{"compound": "ZrVO₇P", "space_group": "P2₁3", "method": "r²SCAN", "remark": "without LO-TO splitting", "top zone-centre optical mode [1/cm]": 1193}
{"compound": "Al₂GaRu₂", "space_group": "I4/mmm", "method": "r²SCAN", "intrinsic resistivity at 300 K [μΩ·cm]": 10.2}
{"compound": "BiPb₂F₄", "space_group": "R3m", "method": "r²SCAN+rVV10", "density [g/cc]": 8.20, "E_compound − E_competing phases [meV/atom]": 54, "cohesive energy per atom [eV per atom]": 3.90}
{"compound": "Cs4Au5", "space_group": "P-3m1", "method": "a learned potential, which relaxed it where DFT didn't", "MLIP-relaxed volume [Å^3/atom]": 41.76, "formation energy (MLIP relaxation, no DFT) [eV per atom]": -0.113, "energy relative to competing phases after MLIP-only relaxation [meV/atom]": 77}
{"compound": "LaCaSi₄", "space_group": "P6/mmm", "method": "PBEsol with the coupling to phonons", "electronic specific heat coefficient γ [mJ/(mol K²)]": 11.22}
{"compound": "RbHSeO₃", "space_group": "P1̄", "method": "r²SCAN", "average volume per atom [Å^3/atom]": 15.7}
{"compound": "lanthanum(II) chloride", "space_group": "I4/mmm", "method": "r²SCAN+rVV10", "formation energy from the elements [eV per atom]": -2.52}
{"compound": "TlBiS2", "space_group": "R3m", "method": "r²SCAN+rVV10", "formation energy from the elements [eV per atom]": -0.49}
{"compound": "NaAgSb", "space_group": "F-43m", "method": "r²SCAN", "average volume per atom [Å^3/atom]": 24.5}
{"compound": "SnAg₂BaTe₄", "space_group": "I222", "method": "r²SCAN+rVV10", "total magnetic moment per atom [Bohr magnetons per atom]": 0.00}
{"compound": "TlK₂Sb₂", "space_group": "Pnma", "system": "temperature: 300", "method": "Boltzmann equation in PET-MAD, on a structure that the potential relaxed and DFT didn't", "relative coherence contribution to the lattice thermal conductivity at 300 K (BTE, machine-learned potential) [%]": 37, "fractional four-phonon scattering rate Γ4/Γ_tot of heat-carrying phonons at 300 K from the Boltzmann transport equation (BTE) using an ML interatomic potential [%]": 17, "phonon MFP at 50% of cumulative κL at 300 K from the Boltzmann transport equation with an MLIP [nm]": 8.1}
{"compound": "Pb₃InAu₂", "space_group": "P4̄m2", "method": "r²SCAN", "total magnetic moment per atom [Bohr magnetons per atom]": 0.00}
{"compound": "Mg₃Tb₂Si₃O₁₂", "space_group": "Iba2", "method": "r²SCAN", "formation energy from the elements [eV per atom]": -3.31}
{"compound": "BaTaNbO6", "space_group": "Pmc21", "method": "GGA-PBEsol", "fully quasi-harmonic average linear thermal expansivity at 300 K using the PBEsol functional [10⁻⁶/K]": 7.9, "PBEsol percentage of the other modes' thermal expansion cancelled at 300 K by phonons that stiffen on expansion [%]": 0.0, "PBEsol thermal pressure slope ΔPth/ΔT in the range 300–1000 K [MPa/K]": 2.94}
{"compound": "CrMnCsI₆", "space_group": "C2", "method": "r²SCAN+U", "total magnetic moment per atom [Bohr magnetons per atom]": 0.89}
{"compound": "vacancy-ordered double perovskite potassium hexabromopalladate", "method": "r²SCAN+rVV10, averaged at 300 K", "avg. mh* [m0]": 1.31}
{"compound": "lanthanum monochloride", "space_group": "P6₃/mmc", "method": "r²SCAN+rVV10", "average volume per atom [Å^3/atom]": 26.1}
{"compound": "ordered Cs₀.₅Rb₀.₅PdTe₂", "space_group": "C222₁", "method": "r²SCAN", "density [g/cc]": 5.24, "E_compound − E_competing phases [meV/atom]": 33, "cohesive energy per atom [eV per atom]": 3.07}
{"compound": "Hg₃LiS₃I", "space_group": "R3m", "method": "HSE", "computed minimum direct band gap [eV]": 1.35}
{"compound": "ordered Rb₀.₅K₀.₅Se", "space_group": "P6̄2m", "system": "gap: HSE06, wavelength: 480, thickness: 500", "method": "HSE06, changed by as much as spin-orbit coupling changes PBE's", "computed Eg^SOC [eV]": 1.73}
{"compound": "Bi2Se3", "space_group": "C2/m", "method": "r²SCAN+rVV10", "average volume per atom [Å^3/atom]": 28.8, "experimental value": "Bi2Se3 (R-3m): volume = 28.38 Å³/atom (diffraction)"}
{"compound": "rock-salt gallium(II) telluride", "space_group": "Fm3̄m", "method": "r²SCAN", "computed energy gap [eV]": 0.00, "experimental value": "GaTe (layered, C2/m): band gap = 1.8 eV (0 K)"}
{"compound": "TiIr", "space_group": "P4/mmm", "method": "GGA-PBEsol", "average volume per atom [Å^3/atom]": 14.6, "experimental value": "volume = 15.21 Å³/atom (diffraction)"}
{"compound": "NiW₃P₄", "space_group": "R3m", "method": "r²SCAN", "average volume per atom [Å^3/atom]": 14.1}